When a two-dimensional structure of Zr2Mo2Te3Se5 is calculated with DFT (PBE), the formation energy is -0.66 eV/atom.
We ran DFT (r2SCAN) on ordered Al0.5In0.5N [No. 8] (remark: without LO-TO splitting) and found that its maximum zone-center phonon frequency (no LO-TO splitting) is 714 cm^-1.
When Hg11Ga4P4Cl16 [No. 12] (+2% uniaxial strain along [001]) is calculated with DFT (LDA) (remark: doubtful), the direction-averaged hole mass mh (harmonic mean) is 2.958 m_0.
We ran DFT (r2SCAN) on ferberite (FeWO4) (no spin) (remark: doubtful: it includes the strain energy of another functional's geometry) and found that its total energy with respect to the ferromagnetically initialised solution is 1104 meV per Fe atom.
When ordered P2Se0.5S2.5 [No. 8] (at 1 GPa) is calculated with PET-MAD-S 1.6+D3(BJ) (machine-learned potential), the lowest zone-center optical phonon frequency (negative if imaginary) is 30.43 cm^-1.
We ran DFT (PBEsol) on InAl5P6 [No. 156] (on the lattice of InAl5As6) (remark: without LO-TO splitting) and found that its maximum zone-center phonon frequency (no LO-TO splitting) is 419 cm^-1.
We ran DFT (PBE) on PbGe [No. 216] and found that its unit-cell parameter a is 6.429 Å, its crystal density is 6.995 g/cc and its mean distance to the closest neighbouring atom is 2.784 Å.
When HfPdTe4 [No. 10] is calculated with DFT (PBEsol), the density of states N(E) averaged over approximately EF ± 0.2 eV is 0.531 states/eV per atom.
Experiment gives unstrained Zr3Au (Pm-3n) a volume of 20.64 Å³/atom (diffraction). When A15 Zr3Au (-1% biaxial strain in the (110) plane) is calculated with PET-OMat-S (machine-learned potential), the volume per atom is 20.9 A^3/atom.
We ran DFT (PBEsol) on TiTa [No. 141] and found that its crystal density is 11.15 g/cc, its mean distance to the closest neighbouring atom is 2.808 Å, its unit-cell parameter a is 6.481 Å, its lattice constant c is 6.492 Å and its ⟨d⟩ from the Ta site to its 8 NNs is 2.808 Å.
We ran HSE06@PBE on SrHfSe3 [No. 99] and found that its calculated minimum direct band gap is 1.892 eV.
We ran DFT (PBE) on AlN (+1% biaxial strain in the (10-10) plane) and found that its direction-averaged hole mass mh (harmonic mean) is 0.708 m_0, its strain energy is 2.517 meV per atom and its ⟨σ∥⟩ (tension positive) is 3.872 GPa.
We ran DFT (r2SCAN) on Hf3Mo3C2N4 [No. 156] and found that its density of states N(E) averaged over approximately EF ± 0.4 eV is 0.385 states/eV per atom.
We ran PET-OMat-S (machine-learned potential) on BiSbSeTe2 [No. 44] (remark: without LO-TO splitting) and found that its maximum zone-center phonon frequency (no LO-TO splitting) is 148 cm^-1.
When AlB2N2P [Cm] (+1% biaxial strain in the (001) plane, other dimensions held) is calculated with r2SCAN+D3(BJ), the strain energy is 1.641 meV per atom and the ⟨σ∥⟩ (tension positive) is 2.494 GPa.
We ran PET-OMat-S (machine-learned potential) on CdMgSSe [No. 156] and found that its volume per atom is 26.4 A^3/atom.
When NaLiI6O16 [P-4] is calculated with HSE06+D3(BJ), the calculated electronic band gap is 4.31 eV.
We ran DFT (PBEsol) on Hf4CN2 [No. 67] and found that its density of states N(E) averaged over approximately EF ± 0.4 eV is 0.467 states/eV per atom and its relative energy E_rel (reference: I-4m2 ordering) is 0.928 meV per atom.
Experimentally, unstrained FeB (Pnma) has an ordered moment of 1.1 μB (for Fe, 4 K, magnetisation). When beta-FeB [No. 62] (-2.25% biaxial strain in the (001) plane) is calculated with DFT (PBE), the density of states N(E) averaged over approximately EF ± 0.2 eV is 0.797 states/eV per atom, the electron spin polarization in an energy window around EF is -72.45 %, the maximum local spin moment is 1.213 Bohr magnetons and the ⟨σ∥⟩ (tension positive) is -11.77 GPa.
We ran HSE06@PBE on YAlO3 [R-3c] (+1% biaxial strain in the (0001) plane, other dimensions held) and found that its calculated electronic band gap is 6.97 eV.
We ran MACE-MPA-0 (machine-learned potential) on ordered AlP0.25As0.75 [No. 38] (+1.8% shear strain between [001] and [010]) and found that its lowest zone-center optical phonon frequency (negative if imaginary) is 80.94 cm^-1.
We ran DFT (PBEsol) on CuAu-ordered GaSb0.5As0.5 [No. 115] (remark: without LO-TO splitting) and found that its maximum zone-center phonon frequency (no LO-TO splitting) is 243 cm^-1.
When Na2Be3S4 [No. 187] (+1.2% biaxial strain in the (0001) plane) is calculated with DFT (PBE) (remark: doubtful), the direction-averaged hole mass mh (harmonic mean) is 0.772 m_0.
We ran MACE-MPA-0 (machine-learned potential) on HfTaNb5N7 [No. 8] and found that its formation energy is -1.10 eV/atom.